With PET-MAD-S 1.6 (machine-learned potential), we obtain for V2PdAgS4 (No. 164) an elastic constant C44 of 17.36 GPa, a Poisson's ratio from the Hill-averaged bulk and shear moduli of 0.318, a longitudinal acoustic velocity (polycrystalline average) of 5.293 km s⁻¹, a transverse elastic wave velocity in the polycrystal of 2.734 km s⁻¹ and a Debye characteristic temperature from elastic data of 357.9 K.

With SevenNet-l3i5 (machine-learned potential), we obtain for SrPtGa (P63/mmc) an elastic constant C44 of 18.96 GPa, a Poisson's ratio from the Hill-averaged bulk and shear moduli of 0.391, a longitudinal acoustic velocity (polycrystalline average) of 3.203 km s⁻¹, a transverse elastic wave velocity in the polycrystal of 1.356 km s⁻¹ and a Debye characteristic temperature from elastic data of 156.3 K.

With rVV10, we obtain for MgAl2SnO6 (No. 164) an elastic constant C44 of 44.59 GPa and a Poisson's ratio from the Hill-averaged bulk and shear moduli of 0.231.

Calculations on chalcopyrite CuInSe2 with DFT (PBEsol) yield an elastic constant C44 of 31.97 GPa, a largest normal-mode wavenumber at the simulation cell's Brillouin-zone center of 210.6 cm-1, a Poisson's ratio from the Hill-averaged bulk and shear moduli of 0.341, a longitudinal acoustic velocity (polycrystalline average) of 4.009 km s⁻¹, a transverse elastic wave velocity in the polycrystal of 1.971 km s⁻¹ and a Debye characteristic temperature from elastic data of 228.1 K. As measured, it has a Poisson's ratio of 0.35 (polycrystal, 295 K, from pulse-echo speeds of sound), a longitudinal speed of sound of 4.143 km/s (polycrystal, 295 K, ultrasonic pulse-echo), a transverse speed of sound of 1.982 km/s (polycrystal, 295 K, ultrasonic pulse-echo) and a Debye temperature of 221.9 K (chalcopyrite).

With PET-OMat-S (machine-learned potential), we obtain for SrSn2Ge2 (P-3m1) an elastic constant C44 of 27.61 GPa, a Poisson's ratio from the Hill-averaged bulk and shear moduli of 0.306, a longitudinal acoustic velocity (polycrystalline average) of 3.429 km s⁻¹, a transverse elastic wave velocity in the polycrystal of 1.812 km s⁻¹ and a Debye characteristic temperature from elastic data of 197.4 K.

With DFT (PBEsol), we obtain for Cu2MgGeSe4 (No. 121) an elastic constant C44 of 31.61 GPa, a Poisson's ratio from the Hill-averaged bulk and shear moduli of 0.341, a longitudinal acoustic velocity (polycrystalline average) of 4.341 km s⁻¹, a transverse elastic wave velocity in the polycrystal of 2.132 km s⁻¹ and a Debye characteristic temperature from elastic data of 253.4 K.

With PET-OMat-S (machine-learned potential), we obtain for InGa4As2Sb3 (No. 160) an elastic constant C44 of 25.04 GPa, a Poisson's ratio from the Hill-averaged bulk and shear moduli of 0.250, an empirical Vickers hardness estimate of 4.274 GPa, a longitudinal acoustic velocity (polycrystalline average) of 4.018 km s⁻¹, a transverse elastic wave velocity in the polycrystal of 2.319 km s⁻¹ and a Debye characteristic temperature from elastic data of 250.4 K.

Calculations on TiMo2GaC2 (No. 194) with PET-OMAD-S (machine-learned potential) yield an elastic constant C44 of 142.3 GPa, a Poisson's ratio from the Hill-averaged bulk and shear moduli of 0.266, a longitudinal acoustic velocity (polycrystalline average) of 6.869 km s⁻¹, a transverse elastic wave velocity in the polycrystal of 3.878 km s⁻¹ and a Debye characteristic temperature from elastic data of 564.0 K.

With DFT (PBEsol), we obtain for calcite LuBO3 (R-3c) an elastic constant C44 of 69.22 GPa, a Poisson's ratio from the Hill-averaged bulk and shear moduli of 0.314, a longitudinal acoustic velocity (polycrystalline average) of 5.936 km s⁻¹, a transverse elastic wave velocity in the polycrystal of 3.092 km s⁻¹ and a Debye characteristic temperature from elastic data of 459.8 K.

With DFT (PBEsol), we obtain for BeAg2SiS4 (No. 121) an elastic constant C44 of 34.38 GPa, a largest normal-mode wavenumber at the simulation cell's Brillouin-zone center of 582.8 cm-1, a Poisson's ratio from the Hill-averaged bulk and shear moduli of 0.340, a longitudinal acoustic velocity (polycrystalline average) of 5.204 km s⁻¹, a transverse elastic wave velocity in the polycrystal of 2.564 km s⁻¹ and a Debye characteristic temperature from elastic data of 323.6 K.

Calculations on B4PAs2Sb (R3m) with SevenNet-l3i5 (machine-learned potential) yield an elastic constant C44 of 60.08 GPa, a Poisson's ratio from the Hill-averaged bulk and shear moduli of 0.278, an empirical Vickers hardness estimate of 10.09 GPa, a longitudinal acoustic velocity (polycrystalline average) of 6.582 km s⁻¹, a transverse elastic wave velocity in the polycrystal of 3.648 km s⁻¹ and a Debye characteristic temperature from elastic data of 498.5 K.

Calculations on In2GaAlSb4 (No. 82) with PET-MAD-S 1.6 (machine-learned potential) yield an elastic constant C44 of 31.61 GPa, a Poisson's ratio from the Hill-averaged bulk and shear moduli of 0.276, an empirical Vickers hardness estimate of 3.600 GPa, a longitudinal acoustic velocity (polycrystalline average) of 3.820 km s⁻¹, a transverse elastic wave velocity in the polycrystal of 2.124 km s⁻¹ and a Debye characteristic temperature from elastic data of 222.0 K.

Calculations on MoW2Ru9 (No. 164) with PET-MAD-S 1.6 (machine-learned potential) yield an elastic constant C44 of 102.8 GPa, a Poisson's ratio from the Hill-averaged bulk and shear moduli of 0.300, a longitudinal acoustic velocity (polycrystalline average) of 5.553 km s⁻¹, a transverse elastic wave velocity in the polycrystal of 2.969 km s⁻¹ and a Debye characteristic temperature from elastic data of 408.9 K.

With SG4, we obtain for ordered Mg0.5Hg0.5S (No. 166) an elastic constant C44 of -1.12 GPa.

With PET-MAD-S 1.6 (machine-learned potential), we obtain for LiRhS2 (R-3m) an elastic constant C44 of 27.81 GPa, a Poisson's ratio from the Hill-averaged bulk and shear moduli of 0.292, a longitudinal acoustic velocity (polycrystalline average) of 5.047 km s⁻¹, a transverse elastic wave velocity in the polycrystal of 2.733 km s⁻¹ and a Debye characteristic temperature from elastic data of 361.4 K.

Calculations on Li2TlAsBr6 (No. 148) with MACE-MPA-0 (machine-learned potential) yield an elastic constant C44 of 5.03 GPa, a Poisson's ratio from the Hill-averaged bulk and shear moduli of 0.281, a longitudinal acoustic velocity (polycrystalline average) of 2.496 km s⁻¹, a transverse elastic wave velocity in the polycrystal of 1.378 km s⁻¹ and a Debye characteristic temperature from elastic data of 143.4 K.